PBE+D2 predicts that antifluorite Rb2S [Fm-3m] has a volume of 38 Å³/atom. As measured, Rb2S (Fm-3m) has a volume of 37.31 Å³/atom (diffraction).
CHGNet 0.3.0 (machine-learned potential) gives rutile NiF2 [P42/mnm] (+1% biaxial strain in the (001) plane) a volume of 12 Å³/atom. Experimentally, unstrained NiF2 (P42/mnm) has a volume of 11.11 Å³/atom (diffraction).
bond-order (force field) gives CdZnTe2 [P3m1] (at 6 GPa) a volume of 28 Å³/atom.
DFT-PBEsol gives W₂Nb [I4/mmm, #139] a volume of 16 Å³/atom.
DFT-PBEsol gives InGa2AlO6 [Cm] a volume of 11 Å³/atom.
PET-MAD-S 1.6 (machine-learned potential) gives In₅P₃As₂ [R3m, #160] a volume of 27 Å³/atom.
PET-OMAD-S (machine-learned potential) predicts that Li2BiAsO6 [P4/m] (at 6 GPa) has a volume of 11 Å³/atom.
revPBE+D3(BJ) gives AuO₄I [I4̄2m, #121] a volume of 17 Å³/atom.
DFT-PBEsol predicts that TaZrCaKO₆ [F4̄3m, #216] (at 4 GPa) has a volume of 13 Å³/atom.
MEAM (force field) predicts that TiCo [Pm-3m] (+0.75% biaxial strain in the (001) plane) has a volume of 13 Å³/atom.
MACE-MPA-0 (machine-learned potential) predicts that TiZr₂HfO₈ [C222, #21] (-2% uniaxial strain along [100]) has a volume of 14 Å³/atom.
CHGNet 0.3.0 (machine-learned potential) gives MnCuO₂ [P4/mmm, #123] a volume of 10 Å³/atom. In the lab, MnCuO2 (C2/m) shows a volume of 11.38 Å³/atom (diffraction).
DFT (LDA) predicts that Ti3N2P2 [P21/m] has a volume of 15 Å³/atom.
MACE-MPA-0 (machine-learned potential) predicts that Ta₅Zr₃C₈ [R3̄m, #166] has a volume of 12 Å³/atom.
DFT-PBEsol predicts that fcc palladium has a volume of 15 Å³/atom. In the lab, it shows a volume of 14.71 Å³/atom (diffraction).
DFT-PBEsol predicts that Cd₂SSe [P3m1, #156] (-0.5% biaxial strain in the (0001) plane) has a volume of 26 Å³/atom.
vdW-DF-cx gives Si4C3Ge [P3m1] a volume of 13 Å³/atom.
PET-OMat-S (machine-learned potential) gives cubic barium fluoride (+0.8% uniaxial strain along [111]) a volume of 21 Å³/atom. In the lab, unstrained BaF2 (Fm-3m) shows a volume of 19.86 Å³/atom (diffraction).
DFT (r2SCAN) gives titanium arsenide [P6₃/mmc, #194] (started as P63/mmc) a volume of 17 Å³/atom.
DFT (r2SCAN) gives Ga4P3As [I-42m] a volume of 21 Å³/atom.
DFT-PBEsol gives Hf2TaGeO8 [Pmm2] a volume of 11 Å³/atom.
DFT (LDA) gives CdHgTe2 [P3m1] (-1% biaxial strain in the (0001) plane) a volume of 33 Å³/atom.
PET-OMAD-S+D3(BJ) (machine-learned potential) predicts that BST50 [I4mm, #107] (-1% uniaxial strain along [100]) has a volume of 12 Å³/atom.
PBE+U predicts that Cr₆BiSbO₁₂ [F4̄3m, #216] has a volume of 12 Å³/atom.